Calculated properties

With r2SCAN + spin-orbit coupling, we obtain for potassium uranium oxide (K2U2O7) (P21/c) a thermopower S (undoped, T = 900 K) of -60 uV/K.

Calculations on holes in the valence band of silver scandium telluride (AgScTe2) (P-3m1) with HSE06 + spin-orbit coupling yield an absolute Seebeck coefficient S(T = 900 K) at doping level N = 1e+18 cm⁻³ of 157 uV/K, an absolute Seebeck coefficient S(T = 900 K) at doping level N = 1e+19 cm⁻³ of 249 uV/K and an absolute Seebeck coefficient S(T = 900 K) at doping level N = 1e+20 cm⁻³ of 138 uV/K.

Experimentally, Pb7Cl2F12 (P-6) has a volume of 17.36 Å³/atom (diffraction). Calculations on Pb7Cl2F12 (P-6) with r²SCAN yield a mean atomic volume of 17.2 Å^3/atom.

Calculations on Cs3VO(CO3)(O2)2 (Cm) with r²SCAN yield a maximum Pockels coefficient r_max of 6.47 pm/V, a maximum electro-optic figure of merit n³r of 28.3 pm/V and a largest n³r divided by the dielectric constant along the field of 3.66 pm/V.

Calculations on magnesium zinc tin arsenide (MgZnSn2As4) (I-4) with r2SCAN+rVV10 yield a thermal expansion coefficient along the a axis at 300 K of 5.4 ppm/K, a thermal expansion coefficient along the b axis at 300 K of 5.4 ppm/K and a lattice thermal expansion coefficient (1/c)(dc/dT) at 300 K of 4.6 ppm/K.

Calculations on ZnC2O4·2H2O (C2/c) with r2SCAN+rVV10 yield a F_vib(50 K) of 169 meV/atom, a F_vib(100 K) of 168 meV/atom, a F_vib(200 K) of 161 meV/atom, a F_vib(298 K) of 149 meV/atom, a F_vib(600 K) of 88 meV/atom and a F_vib(1000 K) of -36 meV/atom.

Calculations on Ca3SiO5 (P63mc) with r²SCAN yield a second-order elastic constant C11 of 211 GPa, a second-order elastic constant C12 of 82.1 GPa, a second-order elastic constant C13 of 61.3 GPa, a second-order elastic constant C33 of 141 GPa and a second-order elastic constant C44 of 49.7 GPa.

Calculations on holes in Sr2ZnMoO6 (Fm-3m) with HSE06 + spin-orbit coupling yield an absolute Seebeck coefficient S(T = 900 K) at doping level N = 1e+18 cm⁻³ of 851 uV/K, an absolute Seebeck coefficient S(T = 900 K) at doping level N = 1e+19 cm⁻³ of 652 uV/K, an absolute Seebeck coefficient S(T = 900 K) at doping level N = 1e+20 cm⁻³ of 454 uV/K and an absolute Seebeck coefficient S(T = 900 K) at doping level N = 1e+21 cm⁻³ of 258 uV/K.

With r²SCAN, we obtain for Sm3GaO6 (Cmc21) (at 600 K) a frequency below which phonons contribute 50% of κ_L in 100 nm grains of 58 1/cm and a frequency below which phonons contribute 90% of κ_L in 100 nm grains of 185 1/cm.

In experiments on WSe2 (P63/mmc), the refractive index is 4.5 and the size of the birefringence is 1.34 (layered, uniaxial, at 1550 nm, optically negative, spectroscopic ellipsometry). With HSE06, we obtain for 2H-WSe2 (P63/mmc) a high-frequency dielectric constant ε_∞ of 11.4, an optical index n of 3.37, an optical birefringence of 1.275, a sub-gap reflectivity R of 0.294 and a clamped-ion polarisability of 11.5 Å³ per formula unit.

Calculations on electrons in the conduction band of Ba2OSe (P4/nmm) with HSE06 + spin-orbit coupling yield an absolute Seebeck coefficient S(T = 600 K) at doping level N = 1e+18 cm⁻³ of -496 uV/K, an absolute Seebeck coefficient S(T = 600 K) at doping level N = 1e+19 cm⁻³ of -301 uV/K and an absolute Seebeck coefficient S(T = 600 K) at doping level N = 1e+20 cm⁻³ of -127 uV/K.

Calculations on HfZrSeS5 (Pm) (at 600 K) with r2SCAN+rVV10 yield a cubic anharmonic force as a percentage of the harmonic force at classical thermal displacements of 23, a 100 × τ_4ph⁻¹/τ_total⁻¹ for heat-carrying modes of 12 and a percentage contribution of tunneling to thermal conductivity of 4.

Calculations on electrons in CuMg2GaSe4 (I-42m) with HSE06 + spin-orbit coupling yield an absolute Seebeck coefficient S(T = 600 K) at doping level N = 1e+18 cm⁻³ of -362 uV/K, an absolute Seebeck coefficient S(T = 600 K) at doping level N = 1e+19 cm⁻³ of -177 uV/K and an absolute Seebeck coefficient S(T = 600 K) at doping level N = 1e+20 cm⁻³ of -60 uV/K.

Calculations on silver copper tantalum sulfide (Ag2CuTaS4) (Pmn21) (300 K) with r²SCAN yield a frequency below which phonons contribute 50% of κ_L in 100 nm grains of 25 1/cm and a frequency below which phonons contribute 90% of κ_L in 100 nm grains of 103 1/cm.

Calculations on zinc beryllium oxide (Zn3BeO4) (Pmn21) with r²SCAN (remark: signs depend on the cell's orientation) yield an electronic EO coefficient r33^el of -1.48 pm/V, an electronic EO coefficient r13^el of 0.71 pm/V, an electronic EO coefficient r23^el of 0.71 pm/V, an electronic EO coefficient r42^el of 0.69 pm/V and an electronic EO coefficient r51^el of 0.70 pm/V.

Calculations on electrons in the conduction band of PdSb2S4 (P21/c) with HSE06 + spin-orbit coupling yield a peak relaxation-time-normalized power factor at 300 K of 26 ×10¹⁰ W/(m K² s), a peak relaxation-time-normalized power factor at 600 K of 52 ×10¹⁰ W/(m K² s) and a peak relaxation-time-normalized power factor at 900 K of 66 ×10¹⁰ W/(m K² s).

With r²SCAN, we obtain for lanthanum cobalt nitride (LaCoN3) (P-1) an E_form of -0.61 eV per atom.

With r2SCAN and HSE06, we obtain for Co3VSe2S2 (Cmm2) a second-order elastic constant C11 of 64.1 GPa, a second-order elastic constant C12 of 29.9 GPa, a second-order elastic constant C13 of 12.8 GPa, a second-order elastic constant C22 of 94.3 GPa, a second-order elastic constant C23 of 22.5 GPa and a second-order elastic constant C33 of 87.6 GPa.

With r²SCAN, we obtain for BaWTeO5F2 (P21/c) a one-dimensional r.m.s. amplitude of vibration of barium atoms at 298 K of 0.121 angstrom, a one-dimensional r.m.s. amplitude of vibration of tungsten atoms at 298 K of 0.093 angstrom, a one-dimensional r.m.s. amplitude of vibration of tellurium atoms at 298 K of 0.093 angstrom, a one-dimensional r.m.s. amplitude of vibration of oxygen atoms at 298 K of 0.121 angstrom and a one-dimensional r.m.s. amplitude of vibration of fluorine atoms at 298 K of 0.131 angstrom.

With HSE06 + spin-orbit coupling, we obtain for holes in Zn2TiF8 (C2/m) a peak relaxation-time-normalized power factor at 300 K of 24 ×10¹⁰ W/(m K² s), a peak relaxation-time-normalized power factor at 600 K of 40 ×10¹⁰ W/(m K² s) and a peak relaxation-time-normalized power factor at 900 K of 47 ×10¹⁰ W/(m K² s).

Calculations on Hg2CdSe2S (Cmc21) with r2SCAN + spin-orbit coupling (remark: The undoped crystal's own electrons and holes change the coefficient by 10 μV/K or more up to 10¹⁹ per cm³ at 300 K, up to 10¹⁹ at 600 K and up to 10²⁰ at 900 K, and the second set's often at heavier doping and lower temperature too. Those values, of which some even have their sign reversed, hang on the gap, and on giving electrons and holes the same relaxation time. r2SCAN usually makes a gap too narrow. HSE06 gives these bands a gap of 0.54 eV) yield an intrinsic a-axis thermopower at 300 K of -132 uV/K, an intrinsic a-axis thermopower at 600 K of -102 uV/K, an intrinsic a-axis thermopower at 900 K of -92 uV/K, a Seebeck coefficient S_b of the undoped material at 300 K of -136 uV/K, a Seebeck coefficient S_b of the undoped material at 600 K of -103 uV/K and a Seebeck coefficient S_b of the undoped material at 900 K of -91 uV/K.

With r2SCAN + spin-orbit coupling, we obtain for silver copper titanium sulfide (Ag2Cu2TiS4) (I-42m) an intrinsic a-axis thermopower at 900 K of 129 uV/K and an undoped c-axis Seebeck coefficient at 900 K of 311 uV/K.

Calculations on 6H-perovskite Ba3TmRu2O9 with r²SCAN (remark: without LO-TO splitting) yield a highest optical phonon frequency at Γ of 796 1/cm.

With r2SCAN+U, we obtain for yttrium nickel rhodium oxide (Y2NiRhO6) (P21/c) a ⟨ω_ph⟩ of 336 1/cm, a Θ_D from the first moment of the phonon DOS of 644 K, a max. phononic bandgap width of 11 1/cm, a zero-point energy of 62.4 meV/atom and a c_v at 298 K of 0.452 kJ/(kg K).